Calculated properties

Cd2GeO4 (C2/m) was studied in DFT-LDA, where its atomic volume equals 11 A^3/atom. Experiment gives Cd2GeO4 (Pnma) a volume of 13.54 Å³/atom (diffraction).

V3W2 (Fmmm) was studied in r2SCAN+SOC, where its DOS near E_F (about ±0.4 eV) equals 1.033 states/eV per atom.